compound, space group, case, expt., theory, remark, result
perovskite SrTiO₃ with 2 Y substituting for Sr and 1 Sr vacancy per 8 formula units, -, "lowest arrangement found, stress-free, space group Pmm2, pseudocubic axes a ≤ b ≤ c", -, PBEsol, not checked against measurements, lattice constant a 3.825 Å; cell parameter along the b axis 3.826 Å; c-axis lattice constant 3.984 Å; V/Z 58.31 Å³; average inter-octahedral bond angle at the shared anions 159.8 deg
Heusler InZrCu₂, -, -, a = 6.338 Å, PBEsol, -, lattice constant a 6.343 Å
"lutetium-doped AlN, hexagonal BN-like polymorph with planarity enforced, 33.3% cation-site doping", -, "lattice-matched in plane to wurtzite (0001), biaxially strained by +2%, one SQS supercell (Al₃₂Lu₁₆N₄₈)", -, PBEsol, not checked against measurements, a 3.383 Å; c-axis lattice parameter 4.557 Å
"ZrO₂:Be (Pca2₁, 3.12% cation-site substitution, 1.56% of O sites vacant for charge balance)", -, "(111) thin film under -2% biaxial strain, one quasirandom Zr₃₁BeO₆₃ supercell", -, r²SCAN, not checked against measurements, a 5.242 Å; unit-cell edge b 5.051 Å; c-axis lattice parameter 5.045 Å
wurtzite polymorph of Al₀.₆₇Sc₀.₃₃N with P substituting for 4.17 of every 100 anions, -, "fully relaxed Al₃₂Sc₁₆P₂N₄₆ supercell, one special quasi-random structure", -, r²SCAN, not checked against measurements, a 3.291 Å; c-axis lattice parameter 5.070 Å
"ZrO₂:Gd (Pca2₁, 12.5% cation-site substitution, 3.12% of O sites vacant for charge balance)", -, "(001) thin film under 0% biaxial strain, one quasirandom Zr₂₈Gd₄O₆₂ supercell", -, PBEsol, not checked against measurements; a more distorted form of the stress-free polar phase is lower, a 5.279 Å; unit-cell edge b 5.099 Å; c-axis lattice parameter 5.153 Å
"Al₀.₆₇Sc₀.₃₃N:Be,O (layered hexagonal, planarity enforced, Be = 8.33% of cations, O = 8.33% of anions)", -, "fully relaxed Al₂₈Sc₁₆Be₄N₄₄O₄ supercell, one special quasi-random structure", -, LDA, not checked against measurements, a 3.363 Å; c-axis lattice parameter 4.270 Å
wurtzite Al0.67Sc0.33N with B on 16.7% of the cation sites, -, "(0001) film at +1% biaxial strain, one quasi-random Al24Sc16B8N48 cell", -, LDA, not checked against measurements, a 3.231 Å; c-axis lattice parameter 4.725 Å
"HfO₂:Mg (Pca2₁, 6.25% cation-site substitution, 3.12% of O sites vacant for charge balance)", -, "fully relaxed Hf₃₀Mg₂O₆₂ supercell, one special quasi-random structure", -, HSE06, not checked against measurements, a 5.219 Å; unit-cell edge b 5.039 Å; c-axis lattice parameter 5.075 Å
anatase TiO2 with 2 La for Ti and 1 O vacancy in 16 formula units, -, "lowest arrangement found, stress-free, space group P1, the ideal anatase cell's axes a ≤ b", -, r2SCAN+rVV10, not checked against measurements; the anatase cell is partly reconstructed; functionals give different space groups, lattice constant a 3.783 Å; cell parameter along the b axis 3.845 Å; c-axis lattice constant 9.714 Å; V/Z 35.32 Å³; maximum deviation of the cell angles from 90° 1.1 deg
planar-constrained hexagonal h-Zn₀.₆₇Mg₀.₃₃O doped with Y on 4.17% of cation sites and charge-balanced by 2.08% cation vacancies, -, "fully relaxed Zn₂₉Mg₁₆Y₂O₄₈ supercell, one special quasi-random structure", -, r2SCAN+rVV10, not checked against measurements, a 3.463 Å; c-axis lattice parameter 4.357 Å
"magnesium and titanium co-doped GaN, rocksalt phase, at 8.33% and 8.33% of the cation sites, respectively", -, "fully relaxed Ga₄₀Mg₄Ti₄N₄₈ supercell, one special quasi-random structure", -, PBEsol, not checked against measurements, a 4.233 Å
"polar orthorhombic (Pca21) HfO2 with Al on 12.5% of the cation sites, Ge on 6.25% of the cation sites and compensating vacancies on 3.12% of the O sites", -, "stress-free, one quasi-random Hf26Al4Ge2O62 cell", -, r2SCAN+rVV10, not checked against measurements; the polar phase is strongly distorted, a 5.213 Å; unit-cell edge b 4.981 Å; c-axis lattice parameter 4.991 Å
wurtzite AlN with 25% B on the cation sublattice, -, "fully relaxed Al₃₆B₁₂N₄₈ supercell, one special quasi-random structure", -, LDA, not checked against measurements, a 2.956 Å; c-axis lattice parameter 4.767 Å
wurtzite GaN with Nd on 25% of the cation sites, -, "stress-free, one quasi-random Ga36Nd12N48 cell", -, HSE06, not checked against measurements, a 3.375 Å; c-axis lattice parameter 5.367 Å
"Hf₀.₅Zr₀.₅O₂:Y (Pca2₁, 6.25% cation-site substitution, 1.56% of O sites vacant for charge balance)", -, "(111) thin film under +1% biaxial strain, one quasirandom Hf₁₅Zr₁₅Y₂O₆₃ supercell", -, r2SCAN+rVV10, not checked against measurements, a 5.279 Å; unit-cell edge b 5.077 Å; c-axis lattice parameter 5.112 Å
TaRhTe4, Pmn21, axes a < b < c, "a = 3.757, b = 12.548, c = 13.166 Å (powder XRD, on the paper's own axes)", r²SCAN, "without dispersion, so weakly bound layers or chains may lie too far apart", lattice constant a 3.800 Å; unit-cell edge length b 12.742 Å; c-axis lattice parameter 13.859 Å
Cu₃Mg₂Si, P6₃/mmc, -, "a = 5.004, c = 7.872 Å (C14)", r²SCAN, -, lattice constant a 4.974 Å; c-axis lattice parameter 7.820 Å
"Hf₀.₅Zr₀.₅O₂:Al (Pca2₁, 6.25% cation-site substitution, 1.56% of O sites vacant for charge balance)", -, "(111) thin film under -1% biaxial strain, one quasirandom Hf₁₅Zr₁₅Al₂O₆₃ supercell", -, PBEsol, not checked against measurements, a 5.209 Å; unit-cell edge b 5.008 Å; c-axis lattice parameter 5.022 Å
"ZrO₂:Sc (Pca2₁, 6.25% cation-site substitution, 1.56% of O sites vacant for charge balance)", -, "(111) thin film under +1% biaxial strain, one quasirandom Zr₃₀Sc₂O₆₃ supercell", -, LDA, not checked against measurements, a 5.220 Å; unit-cell edge b 5.029 Å; c-axis lattice parameter 5.064 Å
Cr3Si-type RhNb₃, -, -, "a = 5.115 Å (A15, quenched from 1000 C, X-ray diffraction)", r²SCAN, -, lattice constant a 5.148 Å
layered hexagonal (held flat) Al0.75Sc0.25N with Y on 8.33% of the cation sites, -, "clamped to the wurtzite phase's (0001) plane at -2% biaxial strain, one quasi-random Al32Sc12Y4N48 cell", -, PBEsol, not checked against measurements, a 3.224 Å; c-axis lattice parameter 4.643 Å
perovskite CaTiO3 with 7 Hf for Ti in 8 formula units, -, "one quasi-random cell, stress-free, space group P-1, pseudocubic axes a ≤ b ≤ c", -, LDA, not checked against measurements, lattice constant a 3.910 Å; cell parameter along the b axis 3.921 Å; c-axis lattice constant 3.923 Å; V/Z 60.11 Å³; average inter-octahedral bond angle at the shared anions 145.7 deg; maximum deviation of the cell angles from 90° 2.0 deg
wurtzite AlN with 41.7% Y on the cation sublattice, -, "fully relaxed Al₂₈Y₂₀N₄₈ supercell, one special quasi-random structure", -, LDA, not checked against measurements, a 3.391 Å; c-axis lattice parameter 5.136 Å
rock salt AlN with Mg on 8.33% of the cation sites and Ti on 8.33% of the cation sites, -, "stress-free, one quasi-random Al40Mg4Ti4N48 cell", -, PBEsol, not checked against measurements, a 4.085 Å
polar orthorhombic (Pca21) ZrO2 with Ge on 6.25% of the cation sites, -, "(111) film at +1% biaxial strain, one quasi-random Zr30Ge2O64 cell", -, LDA, not checked against measurements, a 5.259 Å; unit-cell edge b 5.006 Å; c-axis lattice parameter 5.025 Å
"(La, Al) co-substituted perovskite CaTiO₃ (2 La on Ca sites and 2 Al on Ti sites per 8 formula units)", -, "one quasirandom arrangement, vanishing stress tensor, sp. gr. P1, pseudocubic directions labeled so that a ≤ b ≤ c", -, r2SCAN+rVV10, not checked against measurements, lattice constant a 3.804 Å; cell parameter along the b axis 3.806 Å; c-axis lattice constant 3.818 Å; V/Z 55.27 Å³
CdAu₃, Pm3̄m, -, -, r²SCAN, -, lattice constant a 4.1618 Å
wurtzite Al0.75Sc0.25N with Hf on 12.5% of the cation sites and compensating vacancies on 4.17% of the cation sites, -, "stress-free, one quasi-random Al28Sc12Hf6N48 cell", -, PBEsol, not checked against measurements, a 3.343 Å; c-axis lattice parameter 4.787 Å
"ZrO₂:Sr (Pca2₁, 6.25% cation-site substitution, 3.12% of O sites vacant for charge balance)", -, "(001) thin film under -2% biaxial strain, one quasirandom Zr₃₀Sr₂O₆₂ supercell", -, r2SCAN+rVV10, not checked against measurements, a 5.188 Å; unit-cell edge b 4.965 Å; c-axis lattice parameter 5.205 Å
Cu₄Lu₃Si₄, Immm, c > b > a, -, r²SCAN, -, lattice constant a 4.037 Å; unit-cell edge length b 6.449 Å; c-axis lattice parameter 13.357 Å
the 180° domain wall on (10-10) in wurtzite Zn0.667Mg0.333O, -, "the zigzag inversion boundary IDB*, one random arrangement of 216 sites", -, r2SCAN+rVV10, -, lattice parameter a of a single domain 3.238 Å; c_single-domain 5.158 Å